DFT results

CaZrTeO6 (#149) | DD-RSH-CAM with spin-orbit coupling | calculated VBM–CBM gap: 6.32 eV
InS (Pnnm), temperature: 300 | HSE | BTE-predicted c-direction phonon thermal conductivity κph at 300 K in HSE06: 9.73 W m⁻¹ K⁻¹
Li2MnV(PO4)2F2 (#2) | r²SCAN+U | calculated VBM–CBM gap: 0.91 eV
(11-1) Zr8O3N surface (#12) | r²SCAN | E_surf: 1.63 J/m²
Sc3PbS (scandium lead sulfide) (#62) | r²SCAN | calculated VBM–CBM gap: 0.00 eV
Ag2HgGeTeS3 (#1), gap: own, wavelength: 2000, thickness: 500 | r²SCAN with independent particles and r²SCANh's gap | polarization-dependent absorption edge shift: 0.23 eV | linear absorption coefficient at a wavelength of 2000 nm: 0.00 per μm | maximum theoretical power conversion efficiency (PCE) of a solar absorber layer 500 nm thick: 30.6 % | ε∞ (IPA): 7.82
Sr2NiMoO6 (I4/m), (100) surface | r²SCAN+U | ionization energy: 5.86 eV
spinel magnesium thiochromite | Boltzmann equation in the hybrid HSE06 | κC/(κP + κC) at 300 K (phonon BTE, HSE06): 1.96 % | mean ratio of phonon linewidth to phonon frequency at 300 K from the Boltzmann equation with HSE06 force constants: 0.41 %
W-Ru compound WRu3 (#194) | r²SCAN, from the optical spectrum | ħω_p (Drude): 5.72 eV
Ba3TiO5 (barium titanium oxide) (#140) | r²SCAN0 | calculated VBM–CBM gap: 5.19 eV
AuI2 (gold iodide) (#2) | HSE | calculated lowest direct bandgap: 0.73 eV
La3InS6 (R-3) | r²SCAN+rVV10 | net spin moment: 0.00 μB/atom
Y4Se7 (yttrium selenide) (#111) | r²SCAN+rVV10 | density: 5.76 g/cm3 | energy relative to competing phases: 29 meV/atom | cohesive energy of the solid: 5.28 eV per atom | Fermi-level density of states: 0.11 per eV per atom
C49 hafnium disilicide (#63) | the Boltzmann equation for a metal (on r²SCAN's electron-phonon coupling, with PBEsol's spin-orbit correction) | electron mean free path λ at 300 K (r2SCAN, with any SOC correction): 13.4 nm | phonon contribution to the electrical resistivity at 300 K: 18.20 μΩ·cm | electrical resistivity of a square nanowire 8 nm wide at 300 K (r2SCAN, with any SOC correction): 30.9 μΩ·cm | τ_Drude (300 K, r2SCAN, SOC-corrected where applicable): 18.1 fs | resistivity anisotropy ρ_max/ρ_min (r2SCAN, with any spin-orbit correction): 3.18 | minimum over directions of the phonon-limited resistivity ρ at 300 K (r2SCAN, with SOC correction if any): 12.85 μΩ·cm; vs experiment: resistivity 60 μΩ cm (orthorhombic, 298 K)
Mg2PtGa (P63/mmc), (10-12) surface | r²SCAN | E_surf: 1.19 J/m²
X2-Y2SiO5 (C2/c) | r²SCAN | lattice thermal conductivity κa at 300 K from r2SCAN BTE calculations: 3.72 W m⁻¹ K⁻¹ | r2SCAN lattice thermal conductivity κL in the b direction at 300 K from the phonon Boltzmann equation: 3.94 W m⁻¹ K⁻¹ | lattice thermal conductivity along the c axis at 300 K (BTE, r2SCAN): 3.63 W m⁻¹ K⁻¹ | cutoff MFP giving half of the total lattice thermal conductivity at 300 K by the BTE with the r2SCAN meta-GGA: 27.7 nm | average lattice thermal conductivity κL at 300 K without isotope scattering (Boltzmann transport equation, r2SCAN): 3.76 W m⁻¹ K⁻¹ | r2SCAN BTE 4ph share of heat-carrying phonon scattering at T = 300 K: 7.0 %; vs experiment: thermal conductivity 3.5 W/(m K) (polycrystal, 295 K, approximate measured value quoted from Tian 2016), thermal conductivity 4.4 W/(m K) (monoclinic C2/c, single crystal, 303 K, undoped)